Simulation summary

According to optB88-vdW, Ti₂SiGe (space group P6̄m2) (remark: without LO-TO splitting) has a top zone-centre optical mode of 378 cm-1.
At the MACE-MPA-0 (machine-learned potential) level, FeCo₂PdNi₄ (space group P4̄m2) shows a compression modulus of 195 GPa.
At the r²SCAN level, SnSi₅C₄Ge₂ (space group Cm) (+0.75% biaxial strain parallel to (010)) shows an a-axis lattice constant of 17.86 angstrom, a length of lattice vector b of 3.403 angstrom, a cell length c of 6.028 angstrom, a ρ_calc of 4.310 g cm⁻³, an avg. NN distance rNN of 2.029 angstrom and a minimum first-shell distance around Si of 1.865 angstrom.
At the MACE-MPA-0 (machine-learned potential) level, B₄P₂AsSb (space group Pmm2) (-1% [001] uniaxial strain) shows a lowest optical-branch frequency at the BZ center (negative for an imaginary mode) of 107.4 cm-1.
According to HSE06@PBE, GaAl₄As₅ (space group Imm2) (+0.5% [001] uniaxial strain) has a calculated direct band gap of 2.120 eV.
According to LDA, SnSi₄Ge₅ (space group I4̄) (remark: doubtful: it includes the strain energy of another functional's geometry) has a ΔHf of 0.0 eV atom⁻¹.
At the PET-MAD-S 1.6 (machine-learned potential) level, ScInN2 (space group P-3m1) shows an aggregate shear-wave velocity VS of 4.403 km/s and a θD from elastic constants of 636.1 K.
At the GGA-PBEsol level, PbPS₃ (space group P2₁/c) (at the lattice parameters of PbPSe₃) shows an avg. NN distance rNN of 2.221 angstrom and a mean distance between the S site and its first-shell neighbors of 2.036 angstrom.
According to SevenNet-0 (machine-learned potential), La₃NbO₇ (space group Cmmm) has a ΔHf of -3.3 eV atom⁻¹.
At the PET-OMAD-S (machine-learned potential) level, YTe (space group F4̄3m) shows a compression modulus of 39 GPa. Measurements on YTe (Fm-3m) find a bulk modulus of 67 GPa (powder, high-pressure energy-dispersive XRD).
At the GFN1-xTB (tight binding) level, Mo2S3Se (space group P3m1) (at 1.5 GPa) (remark: doubtful: it relaxed to a cell whose proportions differ from the given one's by over 8%) shows a calculated bandgap energy of 0.8 eV. In experiments on Mo2S3Se (alloy, P63/mmc), the optical gap is 1.79 eV (1 layer, photoluminescence).
At the PBE0 level, Li5BiO (space group F-43m) shows a calculated bandgap energy of 1.2 eV.